compound & space group & case & functional & remark & result & observed \\
\hline
Ir5Co7 & P3m1 & - & GGA-PBEsol & not the ground state & net moment 0.95 μB/atom & - \\
Fe6GaSi & P-6m2 & - & MS2 & - & net moment 1.60 μB/atom & - \\
AuZn & P21/m & - & HSE & - & computed band gap 0.00 eV & AuZn (CsCl type, Pm-3m): band gap 0 eV (a metal, no gap) \\
Mo2CrPtN & P4/mmm & - & TPSS & - & net moment 0.19 μB/atom & - \\
ZrW2MoC4 & C2/m & - & GGA-PBEsol & - & computed band gap 0.00 eV & - \\
CrPt6P & P4/mmm & - & rSCAN & - & density of states within about 0.2 eV of the Fermi level 0.965 states/eV per atom; spin polarisation near the Fermi level 35.68 %; largest spin moment on one atom 3.094 μB & - \\
AgZn2GaS4 & Fmm2 & - & HSE & - & lattice constant a 7.890 Å; lattice constant b 7.890 Å; lattice constant c 10.68 Å; density 4.361 g/cm³; mean distance to the nearest neighbour 2.334 Å & - \\
B4PAsSb2 & Pmm2 & - & r²SCAN & - & volume 15.3 Å³/atom & - \\
WSeS & C2/m & C2/m order with 55% unlike pairs & HSE06+D3 & - & computed band gap 1.55 eV & WSeS (P3m1): optical gap 1.9 eV (film, 1 layer, 0 K, photoluminescence) \\
Mg3HfTi2Ag6 & Cmmm & - & SCAN & - & net moment 0.25 μB/atom & - \\
MgCuPI & Pmm2 & - & GGA-PBEsol & - & energy of formation -0.28 eV/atom & - \\
CO2 & Pbcn & - & DFT-LDA & doubtful: it includes the strain energy of another functional's geometry & energy relative to the Pa-3 structure 15.65 meV/atom & - \\
CdSiN2 & I-42d & (001)-plane biaxial strain: -1.2% & GGA-PBEsol & - & hole mass (harmonic mean over directions) 0.989 m_e; energy relative to the unstrained cell 2.361 meV/atom; mean in-plane stress, positive in tension -2.656 GPa & - \\
Zn2SSe & Cm & Cm order with 44% unlike pairs & PET-OMat-S (machine-learned potential) & - & volume 21.9 Å³/atom & - \\
Ir3Fe3Cu2 & Cmmm & - & PET-OMat-S (machine-learned potential) & - & bulk modulus 188 GPa & - \\
Ge5Si2 & R3m & - & r²SCAN & - & hole mass (harmonic mean over directions) 0.105 m_e & - \\